{"formula": "BaSnF₄", "sg": "Amm2, No. 38", "xc": "r²SCAN", "electron density-of-states effective mass [m0]": 0.59, "NC (300 K) [cm^-3]": 1.1e+19, "energy separation to the next conduction band [eV]": 2.63, "hole effective mass [m0]": 2.2, "density of states effective mass of holes [m0]": 2.6, "NV (300 K) [cm^-3]": 1.1e+20}
{"formula": "SrZn₂SnSi", "sg": "I4mm, No. 107", "xc": "r²SCAN", "volume per atom [Å^3/atom]": 21.8}
{"formula": "LaMoN3", "sg": "Ama2", "xc": "r²SCAN", "average Bader charge of La [e]": 2.05, "average Bader charge of Mo [e]": 2.27, "average Bader charge of N [e]": -1.44}
{"formula": "K₃ScPu₂O₉", "sg": "P-3m1, No. 164", "xc": "r²SCAN", "hull distance [meV per atom]": 58, "cohesive energy [eV atom⁻¹]": 5.28, "ρ [g/cm3]": 6.09, "formation energy with SOC [eV atom⁻¹]": -2.775}
{"formula": "Ba₂NpCmO₆", "sg": "Fm-3m, No. 225", "xc": "r²SCAN", "minimum Np–O interatomic distance [Å]": 2.12, "shortest Cm–O bond length [Å]": 2.29, "minimum Ba–O interatomic distance [Å]": 3.12}
{"formula": "AgGe₄Te₅", "sg": "I4/mmm, No. 139", "xc": "r²SCAN+rVV10", "reflectance at 450 nm [%]": 77, "reflectance at 550 nm [%]": 74, "reflectance at 633 nm [%]": 77, "reflectance at 650 nm [%]": 77}
{"formula": "Y₂AgGa", "sg": "Amm2, No. 38", "xc": "r²SCAN", "interband contribution to ε2 at 0.5 eV": 44, "interband contribution to ε2 at 0.75 eV": 41, "interband contribution to ε2 at 1 eV": 34, "interband contribution to ε2 at 1.25 eV": 33, "interband contribution to ε2 at 1.5 eV": 21, "interband contribution to ε2 at 2 eV": 14}
{"formula": "SrAuGa2Al", "sg": "Imm2", "xc": "r²SCAN", "real permittivity ε′ at 633 nm": -6.8, "imaginary part of the dielectric function at 633 nm": 23}
{"formula": "Pb₂HfS₄", "sg": "Pbam, No. 55", "xc": "r²SCAN+rVV10", "electron occupation of the 6s subshell per lead atom": 1.9, "mean energy of the filled lead 6s states measured from the valence band edge [eV]": -7.08, "electron occupation of the 6p subshell per lead atom": 1.5, "electron occupation of the 5d subshell per hafnium atom": 2.5, "electron occupation of the 3p subshell per sulfur atom": 4.7, "mean energy of the filled sulfur 3p states measured from the valence band edge [eV]": -2.62}
{"formula": "CsAgMgS₂", "sg": "Cmme, No. 67", "xc": "r²SCAN+rVV10", "volume per atom [Å^3/atom]": 26.7}
{"formula": "Sn4AsSe7", "sg": "Cm", "xc": "r²SCAN+rVV10", "volume per atom [Å^3/atom]": 26.1}
{"formula": "LiSrGdTe₃", "sg": "Cmcm, No. 63", "xc": "r²SCAN+rVV10", "volume per atom [Å^3/atom]": 30.9}
{"formula": "Ba₂OSe", "sg": "Pmn2₁, No. 31", "xc": "r²SCAN+rVV10 shifted to the HSE06 gap", "refractive index at 589 nm for light polarized along a": 2.21, "refractive index at 589 nm for light polarized along b": 2.23, "refractive index for 589 nm light polarised parallel to the c-axis": 2.23}
{"formula": "EuV₂O₆(IO₃)", "sg": "Pbcm, No. 57", "xc": "r²SCAN", "volume per atom [Å^3/atom]": 13.8, "lab value": "volume = 13.63 Å³/atom (100 K, diffraction)"}
{"formula": "CaPdGa₂", "sg": "Cmcm, No. 63", "xc": "r²SCAN", "average atomic basin volume of calcium from Bader analysis [Å^3]": 13.5, "average atomic basin volume of palladium from Bader analysis [Å^3]": 22.7, "average atomic basin volume of gallium from Bader analysis [Å^3]": 19.8}
{"formula": "fcc Ag", "xc": "r²SCAN", "interband contribution to ε2 at 3 eV": 0.00, "interband contribution to ε2 at 5 eV": 4.3}